Ge1 O5 W1 (I4mm) (at 4 GPa) was studied in GGA-PBE, where its V/N equals 16.1 Å^3/atom. Hf1 Nb1 O4 (Pmn2$_1$) was studied in MACE-MPA-0 (machine-learned potential), where its formation energy equals -3.02 eV/atom. Cr1 Ge3 Y1 (P6$_3$/mmc) was studied in GGA-PBEsol, where its min. optical phonon freq. at Γ (imag. as negative) equals 58.13 cm^-1. Pt1 Rh1 Ta6 (P4/mmm) was studied in PET-MAD-S 1.6 (machine-learned potential), where its V/N equals 17.1 Å^3/atom. Within GGA-PBE, SnGe3Si2N8 (Pm) is found to have an electron effective mass m* of 0.30 m₀. Within GFN1-xTB (tight binding), fluorite-type CoSi$_2$ (Fm$\bar{3}$m) (-2% uniaxial strain along [111]) (remark: without LO-TO splitting) is found to have a highest phonon wavenumber at q = 0 (without LO–TO splitting) of 348 cm^-1. FeSi-type CoSi was studied in GGA-PBEsol, where its min. optical phonon freq. at Γ (imag. as negative) equals 203.1 cm^-1. Within PET-OMAD-S (machine-learned potential), Al2 Ba1 Hf1 O6 (P4/mmm) is found to have a V/N of 10.4 Å^3/atom. Within GGA-PBE, InAs (Pmmn) (on the lattice of InSb) is found to have an electronic density of states near the Fermi level (within about 0.4 eV) of 0.508 states/eV per atom. Within GGA-PBE, a two-dimensional crystal of Mo1 S1 Te1 (remark: without LO-TO splitting) is found to have a highest phonon wavenumber at q = 0 (without LO–TO splitting) of 403 cm^-1. cubic Sr2NiWO6 (Fm-3m) (-2.4% biaxial strain in the (111) plane) was studied in DFT-LDA, where its largest local magnetic moment (spin contribution) equals 1.535 μ_B. Experiment gives Sr2NiWO6 (I4/m) an ordered moment of 1.9 μB (for Ni, give or take 0.2, at 1.5 K, by neutron diffraction, on a powder). Fe1 Mn1 Ta2 (P4/mmm) was studied in GGA-PBEsol, where its volumetric mass density equals 14.18 g/cm³, its average nearest-neighbor distance equals 2.619 Å, its length of lattice vector a equals 3.031 Å, its unit cell dimension c equals 6.023 Å and its mean Ta-site bond distance (CN = 8) equals 2.620 Å. Within GGA-PBE, As2 Ga1 Sc1 (R$\bar{3}$m) is found to have an electronic density of states near the Fermi level (within about 0.2 eV) of 0.415 states/eV per atom and an average band velocity magnitude at E$_F$ of 5.064 10⁵ m/s. Within GGA-PBE, Ba3Ti2PbO9 (Amm2) (at 4 GPa) (remark: doubtful) is found to have a harmonic mean of the directional hole effective masses of 1.401 m₀. In1 N3 Sc2 (C2/m) (+0.75% uniaxial strain along [001]) was studied in GGA-PBEsol, where its first-shell In bond distance (max.) equals 2.335 Å and its mean ε$_{trans}$ equals -0.166 %. ordered Sn$_{0.25}$Ge$_{0.5}$Si$_{0.25}$O$_2$ (Immm) was studied in PET-MAD-S 1.6 (machine-learned potential), where its Voigt–Reuss–Hill shear modulus equals 129.0 GPa and its polycrystalline Young's modulus (Hill) equals 326.8 GPa.